According to rev-vdW-DF2, the (001) facet of NiIr₂ [Immm, no. 71] (11.7 Å thick film) has a WF of 5.0 eV.
According to DFT (PBEsol), the (100) facet of NiCs₂Po₂ [Immm, no. 71] (7.9 Å thick film) (remark: doubtful) has a WF of 2.1 eV.
According to HSE06 hybrid DFT, a (110) film of AgIn5 (about 9 Å thick, with Zn for the outermost In) has a WF of 4.0 eV.
At the HSE06 hybrid DFT level, a thin (10-10)-oriented layer of BiMg₅ (~8 Å slab cut parallel to {11-20} of the hexagonal parent structure, with Cd occupying the outermost Mg sites) shows a WF of 3.7 eV.
According to MS1, the (110) facet of PdMoHf₂ [P4/mmm, no. 123] (9.3 Å thick film) has a WF of 4.2 eV.
According to DFT-LDA, the (110) surface of Y5Te [P4/mmm] (8.0 Å film) has a WF of 2.6 eV.
At the HSE06 hybrid DFT level, the (100) facet of W₂Ti₂CN [I-4m2, no. 119] (8.4 Å thick film) shows a WF of 3.9 eV.
According to v2-sregTM, the (001) facet of In₂Sc₄O [I4/mmm, no. 139] (7.5 Å thick film) has a WF of 3.7 eV.
At the DFT (PBEsol) level, the (100) facet of Au₅Pd₄ [I4/mmm, no. 139] (4.3 Å thick film) shows a WF of 5.0 eV.
At the HISS level, a thin (100)-oriented layer of WTa₄C₅ (~14 Å thick ({211} of the parent cubic lattice), outermost Ta replaced by Hf) shows a WF of 3.7 eV.
At the r²SCAN+rVV10 level, the (110) surface of TaV2Fe3 [P4/mmm] (9.9 Å film) shows a WF of 4.8 eV.
At the HSE06+D3(BJ) level, a two-dimensional crystal of Sn₃TaS₆Se₂ [Pm, no. 6] (layer count 1) (remark: doubtful) shows a WF of 5.4 eV.
According to vdW-DF3-opt1, the (100) facet of Al₄Cu₃Ir₄Mo [C2, no. 5] (8.1 Å thick film) has a WF of 4.9 eV.
At the DFT-LDA level, the (101) surface of WGe2 [I4/mmm] (9.2 Å film) shows a WF of 4.9 eV.
According to DFT (PBEsol), the (110) facet of Ni₂MnSc₃ [P4/mmm, no. 123] (4.4 Å thick film) has a WF of 3.3 eV.
According to HSE06 hybrid DFT, the (001) facet of Cr₂V₃ [I4/mmm, no. 139] (21.8 Å thick film) has a WF of 3.9 eV.
According to HSE06 hybrid DFT, the (100) surface of ZrNb2N [P4/nmm] (9.8 Å film) has a WF of 3.3 eV.
At the r2SCAN meta-GGA level, the (100) facet of Pt₃Ti [I4/mmm, no. 139] (5.8 Å thick film) shows a WF of 4.8 eV. Experimentally, Pt3Ti (Pm-3m) has a work function of 5.02 eV (single crystal, (111) face, ultraviolet photoelectron spectroscopy).
At the DFT (PBEsol) level, the (110) facet of ZnAu₃Y₄ [P4/mmm, no. 123] (7.5 Å thick film) shows a WF of 3.4 eV.
At the HSE12s+SOC level, the (110) facet of AlRu₂Ta₃ [P4/mmm, no. 123] (4.2 Å thick film) shows a WF of 4.4 eV.
According to DFT (PBEsol), the (010) facet of MoCS [Cmc2₁, no. 36] (5.0 Å thick film) has a WF of 4.7 eV.
According to DFT (PBEsol), the (10-10) facet of Co₃Ru [P-3m1, no. 164] (6.7 Å thick film) has a WF of 4.9 eV.
According to DFT (PBEsol), the (010) facet of Rh₃Mg₂Si [Cmmm, no. 65] (19.0 Å thick film) has a WF of 4.5 eV.
At the r²SCAN+SOC level, the (110) facet of Sc₄Te₄Se [C2/m, no. 12] (7.5 Å thick film) shows a WF of 3.8 eV.
At the DFT (PBEsol) level, a thin (001)-oriented layer of ZnPdYb (t ≈ 8 Å, outermost Yb atoms replaced with Ce) shows a WF of 2.8 eV.
According to DFT (PBEsol), the (110) facet of InZnLaMg [F-43m, no. 216] (12.8 Å thick film) has a WF of 3.8 eV.
According to rVV10, a two-dimensional crystal of In₂SSeTe [Cm, no. 8] (N = 3 layers) (remark: doubtful) has a WF of 5.1 eV.
At the DFT (PBEsol) level, the (100) facet of Ni₅Ge [Cmmm, no. 65] (10.6 Å thick film) shows a WF of 5.0 eV.
According to HSE06 hybrid DFT, a neutral missing Y atom (13-fold site) in a sheet of Y₂OBr₂ (calculated in a cell of 20 atoms) (remark: doubtful) has a WF of 4.2 eV.
At the DFT (PBEsol) level, the (100) facet of PdTa₈ [I4/mmm, no. 139] (14.4 Å thick film) shows a WF of 4.1 eV.
According to DFT-LDA, the (100) facet of RuCaB [P4/nmm, no. 129] (9.9 Å thick film) has a WF of 3.3 eV.
At the vdW-DF-C09 level, the (110) facet of Al₂NiTa [P4/mmm, no. 123] (4.0 Å thick film) shows a WF of 4.2 eV.